DFT results

[PET-OMat-S (machine-learned potential)] tetragonal VCr5Co4 (P4/mmm): bulk modulus B = 168 GPa
[DFT-PBE] monoclinic Y2HfTiO7 (Cm) (remark: without LO-TO splitting): top zone-centre optical mode = 815 cm^-1
[DFT-PBEsol] GeBiGaTe4, two-dimensional (2D) nanosheet (remark: doubtful): workfunction = 4.4 eV
[SevenNet-l3i5 (machine-learned potential)] trigonal Cu2SnSiO4 (P-3m1): E_form = -1.0 eV/atom
[AM05] tetragonal Co2NiSi6 (I4/mmm), -2% uniaxial strain along [110]: mean density of states in a window of roughly ±0.2 eV centred on EF = 0.254 states/eV per atom
[optB88-vdW] orthorhombic Pt2TaSi (Pmc21), +1.5% uniaxial strain along [001]: mean density of states in a window of roughly ±0.2 eV centred on EF = 0.518 states/eV per atom
[DFT-PBE] LaNbO4 (P-4m2): V/N = 13 A^3/atom [lab value: LaNbO4 (C2/c): volume 13.85 Å³/atom (diffraction)]
[DFT-PBEsol] tetragonal barium titanium oxide, +1% uniaxial strain along [001]: mean ε_trans = -0.214 %
[DFT-PBE] Mo3NbN4 (Pm-3m): mass per unit volume = 8.768 g/cm3, mean nearest-neighbour (NN) spacing = 2.179 Å, lattice parameter a = 4.357 Å, mean bond length between the Mo site and its 6 nearest neighbours = 2.179 Å
[PET-OMat-S+D3(BJ) (machine-learned potential)] orthorhombic antimony(III) selenide (Sb2Se3) (Pnma), +2.25% biaxial strain in the (100) plane: V/N = 27 A^3/atom [lab value: unstrained Sb2Se3 (Pnma): volume 26.92 Å³/atom (diffraction)]
[BKS (force field)] α-quartz silicon dioxide (P3221), -2% biaxial strain in the (0001) plane: frequency of the lowest Γ-point optical mode (negative values denote imaginary frequencies) = 179.3 cm^-1
[DFT-PBE] monoclinic Ni4SiGe3 (Pm), +3% biaxial strain in the (100) plane (remark: doubtful): E_strain = 13.06 meV/atom
[PET-OMAD-S (machine-learned potential)] GaAlNP (P3m1), -1% biaxial strain in the (10-10) plane: V/N = 15 A^3/atom
[DFT-PBE] tetragonal Hg2SeTe (P-4m2), -1.5% uniaxial strain along [001]: E_strain = 0.473 meV/atom, uniaxial stress (tension positive) = -0.261 GPa
[DFT-PBEsol] cotunnite (lead dichloride): hole eff. mass (directional harmonic avg.) = 1.696 m_e
[DFT (r2SCAN)] LaCo2B2 (I4/mmm), +1.6% biaxial strain in the (001) plane, other dimensions held: mean nearest-neighbour (NN) spacing = 2.217 Å, shortest La–neighbor distance in the first coordination shell = 3.114 Å, maximum first-shell bond length around lanthanum = 3.640 Å
[DFT (LDA)] Cu4ScGa3O8 (P-3m1): V/N = 11 A^3/atom
[DFT-PBE] Cu2PtO2 (C2/c) (remark: doubtful: it includes the strain energy of another functional's geometry): E_form = -0.1 eV/atom
[SevenNet-0 (machine-learned potential)] monoclinic TaNbO4 (P21/c), -1.5% uniaxial strain along [100]: E_strain = 0.959 meV/atom, uniaxial stress (tension positive) = -1.606 GPa
[DFT-PBEsol] orthorhombic Zr3Ge3N8 (Imm2): shear modulus (VRH average) = 66.83 GPa, E_Hill = 178.7 GPa, VRH Poisson's ratio = 0.337, polycrystalline longitudinal sound velocity = 6.783 km/s, transverse elastic wave velocity in the polycrystal = 3.365 km/s
[DFT (LDA)] CdSn2GeO4 (Cm), at 3 GPa: calculated band gap = 0.6 eV
[r²SCAN+rVV10] Cd2MgTe3 (I-4m2): V/N = 34 A^3/atom
[DFT-PBEsol] tetragonal KSrZrNbO6 (P4/nmm) (remark: doubtful): me* = 0.42 m_e
[DFT-PBEsol] monoclinic HfZr5N6 (C2/m), +1% uniaxial strain along [010]: V/N = 12 A^3/atom
[EAM (force field)] Cu2AuAl (Fm-3m), at 7.5 GPa (remark: without LO-TO splitting): top zone-centre optical mode = 281 cm^-1
[DFT-PBEsol] tetragonal MgAlCH (P4/mmm), +0.75% uniaxial strain along [110]: mean ε_trans = -0.226 %
[DFT-PBEsol] infinite-layer SrFeO2 (remark: doubtful: it includes the strain energy of another functional's geometry): E_form = -2.0 eV/atom
[rev-vdW-DF2] monoclinic iron(II) chloride (FeCl2) (C2/m), +0.5% uniaxial strain along [010] (remark: not the ground state): maximum first-shell bond length around chlorine = 2.458 Å
[MACE-MPA-0+D3(BJ) (machine-learned potential)] HfSSe (P3m1), -0.5% biaxial strain in the (0001) plane (remark: without LO-TO splitting): top zone-centre optical mode = 311 cm^-1
[CHGNet 0.3.0 (machine-learned potential)] rhombohedral TiBiSc2O6 (R3) (remark: without LO-TO splitting): top zone-centre optical mode = 504 cm^-1
[DFT-PBEsol] monoclinic LaPb2TaO6 (C2/m): me* = 0.36 m_e
[DFT-PBEsol] Mn3Fe4Ni (C2/m): mean bond length between the Ni site and its 8 nearest neighbours = 2.424 Å